LDA gives orthorhombic Fe4Co3Pd (Cmmm) (constrained to the Fe4Co3Ni lattice) an electronic density of states near the Fermi level (within about 0.2 eV) of 1.050 states/eV per atom, a spin polarization near E_F of -72.10 % and a max. atomic spin moment m_s of 2.705 μB. In the lab, PdSi (Pnma) shows a formation enthalpy of -57.8 kJ/mol. GGA-PBE gives MnP-type PdSi (Pnma) (remark: doubtful: it includes the strain energy of another functional's geometry) a formation energy per atom of -0.50 eV per atom. GGA-PBEsol predicts that Ca3SiS (P3m1) has a formation energy per atom of -0.82 eV per atom. GGA-PBE predicts that rhombohedral Ti8C5 (R-3m) (-0.75% uniaxial strain parallel to [0001]) has a cell volume per atom of 12.4 Å³/atom. WC gives cubic BaSrTi2O6 (Fm-3m) a cell volume per atom of 12.3 Å³/atom. GGA-PBEsol predicts that Ni2InSb (Fm-3m) (at 6 GPa) has an a-axis length of 6.212 Å, a calculated density of 9.807 g/cm^3, a mean nearest-neighbour distance of 2.690 Å, a shortest In nearest-neighbour distance of 2.690 Å, a distance from In to its farthest first-shell neighbor of 2.690 Å and a volumetric change of -4.244 %. GGA-PBE predicts that TiAl3-type TaGa3 (external pressure of 6 GPa) has a volumetric change of -4.117 %. vdW-DF-C09 predicts that tetragonal Fe9PtPd2 (P4/mmm) (+1% equibiaxial strain in (001)) has an electronic density of states near the Fermi level (within about 0.4 eV) of 1.120 states/eV per atom, a spin polarization near E_F of -50.20 % and a max. atomic spin moment m_s of 2.713 μB. Measurements on Mg0.25Zn0.75O (alloy, wurtzite, P63mc) find a band gap of 3.8 eV (film, 300 K, optical absorption). PBE0@PBE gives orthorhombic MgZn3O4 (Amm2) (-1.2% equibiaxial strain in (010)) a calculated band gap of 3.88 eV. SCAN gives a sheet of WTe2 an ionization potential (IP) of 4.83 eV. As measured, unstrained SrFCl (P4/nmm) has a = 4.126, c = 6.958 Å. GGA-PBEsol predicts that matlockite-type SrFCl (-1.5% uniaxial strain parallel to [100]) has a cell parameter along the c axis of 6.967 Å, a calculated density of 4.100 g/cm^3, a mean nearest-neighbour distance of 2.664 Å, a shortest Cl nearest-neighbour distance of 3.070 Å, a distance from Cl to its farthest first-shell neighbor of 3.496 Å and a ⟨ε_⊥⟩ of 0.446 %. WC predicts that trigonal TiTeSe (P3m1) (constrained to the PdTeSe lattice) (remark: doubtful) has an electronic density of states near the Fermi level (within about 0.2 eV) of 0.564 states/eV per atom. r2SCAN+D3(BJ) gives monoclinic Ga8Se5S3 (Cm) a formation energy per atom of -0.73 eV per atom. r²SCAN gives HfZr2SiO8 (I-4) a hole effective mass (harmonic mean over directions) of 2.132 m₀. GGA-PBEsol predicts that tetragonal YPt2InP (P4/nmm) (external pressure of 15 GPa) has an electronic density of states near the Fermi level (within about 0.2 eV) of 0.511 states/eV per atom. In experiments on ZrSi (phase not stated), the density is 5.65 g/cm³ (X-ray density). GGA-PBEsol gives orthorhombic ZrSi (Cmmm) a calculated density of 5.661 g/cm^3, a mean nearest-neighbour distance of 2.737 Å, an a-axis length of 3.877 Å, a b-axis lattice constant of 4.672 Å, a cell parameter along the c axis of 3.864 Å and a shortest Zr–X distance (X any atom) of 2.737 Å. GGA-PBEsol predicts that cubic Ba2ZrSnO6 (Fm-3m) has a G_Hill of 94.84 GPa, a Hill-averaged Young's modulus of 237.4 GPa, an elastic tensor component C11 of 299.4 GPa, an elastic tensor component C12 of 89.03 GPa and an elastic tensor component C44 of 88.52 GPa. GGA-PBEsol predicts that tetragonal TaNbN (P4/nmm) (+2% equibiaxial strain in (110)) has a cell volume per atom of 13.2 Å³/atom. GGA-PBEsol gives monoclinic Pb2OF5 (C2/m) a CBM effective mass of 0.48 m₀. Measurements on Li2IrIn (Fm-3m) at ambient pressure find a volume of 17.01 Å³/atom (diffraction). r2SCAN+SOC gives cubic Li2IrIn (F-43m) (external pressure of 5 GPa) a cell volume per atom of 14.6 Å³/atom. GGA-PBE predicts that orthorhombic Hf2TiRuN4 (Pmmm) (external pressure of 4 GPa) has an electronic density of states near the Fermi level (within about 0.2 eV) of 0.473 states/eV per atom. GGA-PBEsol predicts that a sheet of In2Ga4Se3S3 (+3% uniaxial strain along a shortest lattice vector) has an a-axis length of 3.850 Å, a b-axis lattice constant of 19.31 Å, a mean nearest-neighbour distance of 2.410 Å, an out-of-plane distance between the outermost atoms of 4.920 Å, a distance from Ga to its farthest first-shell neighbor of 2.603 Å and an in-plane transverse strain of -0.760 %. GGA-PBE predicts that hexagonal HfMoN2 (P-6m2) has a lowest zone-center optical phonon frequency (negative if imaginary) of 86.07 cm-1. GGA-PBEsol predicts that rhombohedral ScIn3O6 (R3) has a formation energy per atom of -2.14 eV per atom. GGA-PBE predicts that tetragonal Ba2Cd2BiAsF2 (P4mm) (-1% equibiaxial strain in (001)) has a calculated minimum direct energy gap of 0.557 eV. GGA-PBE gives a sheet of Mo2SSe3 (+0.75% biaxial strain in its plane) a calculated band gap of 1.54 eV. GGA-PBEsol predicts that hexagonal HfSiC2 (P63mc) (remark: doubtful) has an average electronic part of the relative permittivity of 12.94. GGA-PBEsol gives a sheet of NbWS4 (+1.6% biaxial strain in its plane) (remark: without LO-TO splitting) a highest phonon wavenumber at q = 0 (without LO–TO splitting) of 390 cm-1. GGA-PBEsol gives YBiIn2O6 (P-3m1) (+4.5% biaxial strain in the (0001) plane, other dimensions held) a mean nearest-neighbour distance of 2.204 Å, a shortest In nearest-neighbour distance of 2.112 Å and a distance from In to its farthest first-shell neighbor of 2.216 Å. GGA-PBEsol predicts that cubic Sr3PCl3 (Pm-3m) (constrained to the Ca3PCl3 lattice) (remark: doubtful) has an average electronic part of the relative permittivity of 6.079 and a n_avg (long-wavelength limit, mean over directions) of 2.466. GW (G0W0 from PBE) predicts that tetragonal Ba2Hf2N3F3 (P-4m2) has a calculated minimum direct energy gap of 3.431 eV. CHGNet 0.3.0+D3(BJ) (machine-learned potential) gives cubic BaZrO3 (-2.25% biaxial strain parallel to (001), zero out-of-plane strain) a total energy per atom referenced to zero strain of 19.61 meV per atom and an average of the two in-plane principal stresses (tension taken as positive) of -9.783 GPa.